Simulation summary

According to PBEsol, WC-type TaC (remark: without LO-TO splitting) has a highest zone-center phonon of 522 cm⁻¹.

At the PBEsol level, smithsonite (ZnCO3) (R-3c) (at 10 GPa) (remark: without LO-TO splitting) shows a highest zone-center phonon of 1452 cm⁻¹. In experiments on ZnCO3 (R-3c) at ambient pressure, the highest zone-centre phonon is 1408 cm⁻¹ (powder, Raman).

According to rev-vdW-DF2, zincblende BN (remark: without LO-TO splitting) has a highest zone-center phonon of 1033 cm⁻¹. Experiment gives BN (F-43m) a highest zone-centre phonon of 1054 cm⁻¹.

At the PBEsol level, CaAuAs (F-43m) (remark: without LO-TO splitting) shows a highest zone-center phonon of 210 cm⁻¹.

According to PBEsol, AuPdIn (F-43m) (remark: without LO-TO splitting) has a highest zone-center phonon of 162 cm⁻¹.

At the r2SCAN level, HfZr2C (P63/mmc) (remark: without LO-TO splitting) shows a highest zone-center phonon of 534 cm⁻¹.

According to PBEsol, cubic BAs (F-43m) (+1.5% biaxial strain in the (001) plane) (remark: without LO-TO splitting) has a highest zone-center phonon of 680 cm⁻¹. Measurements on unstrained BAs (zinc blende, F-43m) find a highest zone-centre phonon of 698 cm⁻¹ (single crystal, 294 K, Raman spectroscopy).

At the r2SCAN level, Sn2CuAg (P-3m1) (remark: without LO-TO splitting) shows a highest zone-center phonon of 189 cm⁻¹.

According to PBE, argutite (GeO2) (-3.6% biaxial strain in the (001) plane) (remark: without LO-TO splitting) has a highest zone-center phonon of 828 cm⁻¹. Measurements on unstrained GeO2 (rutile, P42/mnm) find a highest zone-centre phonon of 870 cm⁻¹ (B2g Raman).

According to PBEsol, zincblende CdSe (+2.4% biaxial strain in the (001) plane) (remark: without LO-TO splitting) has a highest zone-center phonon of 166 cm⁻¹. Measurements on unstrained CdSe (zincblende, F-43m) find a zone-centre TO phonon of 169 cm⁻¹ (300 K).

According to PET-OMat-S (machine-learned potential), CoRuSi (F-43m) (remark: without LO-TO splitting) has a highest zone-center phonon of 290 cm⁻¹.

According to PBE+D3(BJ), Janus SnSSe (P3m1) (+1% biaxial strain in the (0001) plane) (remark: without LO-TO splitting) has a highest zone-center phonon of 299 cm⁻¹.

According to PBE, B2 AlCo (+0.75% uniaxial strain along [110]) (remark: without LO-TO splitting) has a highest zone-center phonon of 335 cm⁻¹.

According to PET-OMat-S (machine-learned potential), MoNb3N4 (P-6m2) (remark: without LO-TO splitting) has a highest zone-center phonon of 633 cm⁻¹.

According to optB88-vdW, B2 AuSc (remark: without LO-TO splitting) has a highest zone-center phonon of 139 cm⁻¹.

According to GFN1-xTB (tight binding), ordered Ga0.5Al0.5P (P3m1) (remark: without LO-TO splitting) has a highest zone-center phonon of 370 cm⁻¹.

According to PBEsol, B1 ZrN (remark: without LO-TO splitting) has a highest zone-center phonon of 501 cm⁻¹.

According to PBEsol, AlIn2PAs2 (I-4m2) (remark: without LO-TO splitting) has a highest zone-center phonon of 354 cm⁻¹.

At the PBEsol level, LiBSiO4 (I-4) (at 15 GPa) (remark: without LO-TO splitting) shows a highest zone-center phonon of 1024 cm⁻¹.

At the PBEsol level, rocksalt NaF (Fm-3m) (+1% uniaxial strain along [111]) (remark: without LO-TO splitting) shows a highest zone-center phonon of 241 cm⁻¹. As measured, unstrained NaF (Fm-3m) has a highest zone-centre phonon of 250.5 cm⁻¹.

At the PBEsol level, MgO (Fm-3m) (remark: without LO-TO splitting) shows a highest zone-center phonon of 386 cm⁻¹. In experiments on it, the highest zone-centre phonon is 401 cm⁻¹ (rocksalt, powder, IR absorption).

At the PET-OMAD-S (machine-learned potential) level, Ga2IrLi (Fm-3m) (at 3 GPa) (remark: without LO-TO splitting) shows a highest zone-center phonon of 382 cm⁻¹.

At the CHGNet 0.3.0 (machine-learned potential) level, hcp Hf (P63/mmc) (at 2 GPa) (remark: without LO-TO splitting) shows a highest zone-center phonon of 89 cm⁻¹.

At the PBEsol level, Rh2SrP2 (I4/mmm) (remark: without LO-TO splitting) shows a highest zone-center phonon of 380 cm⁻¹.